Computed values

PdAu4In (C2/m) was studied in PBEsol, where its compression modulus equals 159 GPa.
Within HSE06, the (001) surface of Ti2Ge (I4/mmm) (7.1 Å film) is found to have a calculated bandgap of 0.00 eV.
Within HSE06, a Ca₆IrAg₅(1 0 0) slab (Cmmm) (7.6 Å thin film) is found to have a calculated bandgap of 0.00 eV.
a SmCo₂Ge₂(1 0 1) slab (I4/mmm) (7.3 Å thin film) was studied in PBEsol, where its WF equals 4.30 eV.
A sheet of Mg2VBr6 (C2/m) (2 layers) was studied in TASK, where its electron affinity (EA) equals 3.14 eV.
MgLa₂YO (P4/mmm) was studied in HSE06, where its density of states within about 0.4 eV of the Fermi energy equals 0.693 states/eV per atom.
Within r2SCAN, a HfZrAg(1 1 0) slab (I4mm) (4.5 Å thin film) is found to have a calculated bandgap of 0.00 eV.
A freestanding sheet of Re₂SSeTe₂ (P1̄) (3 ML) was studied in HISS, where its calculated bandgap equals 1.48 eV.
Within HSE12, a neutral Sn monovacancy (site 1 of 3) in SnSi₃ (P3m1) (supercell size: 36 atoms) is found to have a density of states within about 0.4 eV of the Fermi energy of 0.169 states/eV per atom.
Within MACE-MPA-0 (machine-learned potential), Tl substituting for Sn in LiScPdSn (F-43m) (1 in 8) is found to have a ΔE_sub of 1.11 eV.
Within r²SCAN+D3(BJ)-ATM, the neutral H interstitial in aluminum selenide (Al₂Se₃) (P3m1) (45-atom simulation cell, Se-rich chemical potentials) is found to have a defect formation enthalpy ΔHf of 1.51 eV.
Within HSE06, an Y-for-La substitution (7-fold site) in La₃AuS₆ (P1̄) (1-in-9 replacement) is found to have a calculated widest DOS gap near the Fermi level EF of 1.653 eV and a calculated HOMO-LUMO energy gap ΔEHL of 1.653 eV.
Within LDA, a KAuSe(0 1 0) slab (Cmcm) (12.2 Å thin film) is found to have an electron affinity (EA) of 2.68 eV.
a Sc₂PdCu₂(1 0 0) slab (P4/mbm) (13.7 Å thin film) was studied in PET-OMat-S (machine-learned potential), where its surface energy per unit area equals 1.20 J/m^2.
a SrLaAuSTe₂(0 1 0) slab (Cmcm) (21.6 Å thin film) was studied in SevenNet-l3i5 (machine-learned potential), where its surface energy per unit area equals 0.37 J/m^2.
a Ti₃Ir₂Ge₃(101̄0) slab (P6̄2m) (18.3 Å thin film) was studied in HSE06, where its density of states within about 0.2 eV of the Fermi energy equals 0.506 states/eV per atom.
Nb substituting for Ti (14-fold site) in Ti2Pt2Cu2InAl (P-4m2) (1 in 8) was studied in BEEF-vdW, where its ΔE_sub equals 0.75 eV.
Cu₄Zn₃ (R3̄) was studied in BEEF-vdW, where its density of states within about 0.4 eV of the Fermi energy equals 0.270 states/eV per atom.
an Ir₂Ni₈Zn(1 0 0) slab (C2/m) (12.2 Å thin film) was studied in HSE06, where its WF equals 4.55 eV.
Within PBEsol, a La-for-Ba substitution in Ba₂Pt₃ZnSi₄ (C222) (1-in-6 replacement) is found to have a density of states within about 0.4 eV of the Fermi energy of 0.451 states/eV per atom.
Within r2SCAN, the neutral H interstitial in La₉ScSn₂ (P4/mmm) (24 atoms per supercell, pure elements as reference) is found to have a defect formation enthalpy ΔHf of -0.97 eV.
Within PBEsol+SOC, Hf₅Co₄Pd (P4/mmm) is found to have a density of states within about 0.2 eV of the Fermi energy of 1.004 states/eV per atom, a maximum site-projected spin moment of 0.745 μ_B and a maximum absolute local orbital moment of 0.055 μ_B.
Within PBEsol, ThCr2Si2-type HoFe₂Si₂ is found to have a calculated bandgap of 0.00 eV.
V₃Si₄Ge₂ (C2) was studied in PET-MAD-S 1.6 (machine-learned potential), where its enthalpy of formation equals -0.32 eV per atom.
Within PBEsol, HfZr3NbN5 (R3m) is found to have a density of states within about 0.4 eV of the Fermi energy of 0.329 states/eV per atom.
Within PBEsol, the (11-20) surface of Y3Zn2Ga (P-3m1) (10.0 Å film) is found to have a density of states within about 0.2 eV of the Fermi energy of 1.024 states/eV per atom.
An Au-for-Ni substitution in Y₃NiAl₃ (P1̄) (1-in-4 replacement) was studied in vdW-DF-cx (remark: doubtful: the average over energy may be far from the value at the Fermi level itself, and can even change the other way), where its density of states within about 0.4 eV of the Fermi energy equals 0.921 states/eV per atom.
Within WC, KHg₄Bi₂As (P4/mmm) is found to have a volume per atom of 29.3 Å3/atom.
Ge substituting for C (next to 3 Ta and 3 Ti) in Ta3Ti2V2C7 (R-3m) (4.76% Ge) was studied in r2SCAN, where its lattice parameter a equals 3.105 Å, its c lattice constant equals 52.95 Å, its average nearest-neighbor distance at the 6-coordinate dopant site equals 2.416 Å and its relative change in volume per atom equals 2.804 %.
Na3Ag2AuC6 (C2/m) was studied in HSEsol, where its calculated bandgap equals 1.80 eV.
Within r2SCAN, hexagonal lanthanum oxide (P3̄m1) is found to have a volume per atom of 16.4 Å3/atom. Experimentally, La2O3 (Ia-3) has a volume of 18.62 Å³/atom (diffraction).
an In₃Al₂P₄Sb(112̄0) slab (R3m) (6.2 Å thin film) was studied in PBEsol, where its electron affinity (EA) equals 4.85 eV.